monoclinic Sn4Sr2Sb3As [Cm] | DFT-HSE06 | calculated minimum direct band gap: 0.380 eV
orthorhombic AuCs2As [Cmcm], biaxially strained by -0.75% in the (001) plane | DD-RSH-CAM | calculated minimum direct band gap: 1.955 eV
tetragonal AlAgS2 [P-4m2], P = 1 GPa | rev-vdW-DF2 | calculated minimum direct band gap: 1.466 eV [experiment: AlAgS2 (I-42d) at ambient pressure: band gap 3.13 eV (single crystal, room-temperature gap)]
trigonal InBaO6I [P312] | DFT (LDA) | calculated minimum direct band gap: 2.315 eV